Calculated properties

Calculations on C6H10Cl4N4Pt (#2) with r2SCAN+D3(BJ) yield a volume of 12.3 Å³/atom. In experiments on it, the volume is 12.15 Å³/atom (293 K, diffraction).
With HSE06, we obtain for NaCl-type zinc sulphide a volume of 16.4 Å³/atom. Experiment gives ZnS (4-layer polytype, P63mc) a volume of 19.81 Å³/atom (diffraction).
With r2SCAN, we obtain for NaHgSe (#12) (+2% uniaxial strain along [001]) a hole mass (harmonic mean over directions) of 0.540 m_e.
Calculations on Ti6MoCu (#47) with PBEsol yield a bulk modulus of 132 GPa.
With r2SCAN, we obtain for RuRh2In3 (#139) (+0.75% biaxial strain in the (001) plane) a volume of 16.6 Å³/atom.
With HSE06, we obtain for Ag2SnSe2Te (Cmc21) a lattice constant a of 12.95 Å, a lattice constant b of 7.646 Å, a lattice constant c of 7.271 Å, a density of 5.719 g/cm³, a mean distance to the nearest neighbour of 2.608 Å and a shortest distance from Ag to its first shell of neighbours of 2.658 Å.
Calculations on SnGe (C2/m) with vdW-DF2 yield a density of states within about 0.2 eV of the Fermi level of 0.041 states/eV per atom.
With vdW-DF-cx, we obtain for ordered Sn0.5Ge0.5O (#129) (remark: doubtful: it includes the strain energy of another functional's geometry) an energy of formation of -1.27 eV/atom.